Computed values

## cubic K2TeBr6, -2% uniaxial strain parallel to [001]
GW (G0W0@r2SCAN) results
calculated band gap: 3.40 eV
lab value: unstrained K2TeBr6 (P21/c): optical gap 2.17 eV (optical)

## Heusler Co2MnGa (Fm-3m)
PBEsol results
cell volume per atom: 11.2 Å³ per atom

## Ti5Ir6Cu (Immm, #71), fixed Ti5Co6Cu cell
PBEsol results
density of states N(E) averaged over approximately EF ± 0.4 eV: 0.673 states/eV per atom

## 2H-YCuO2 (P63/mmc, #194), -4.5% (0001) biaxial strain
PBEsol results
average electron effective mass: 0.65 m₀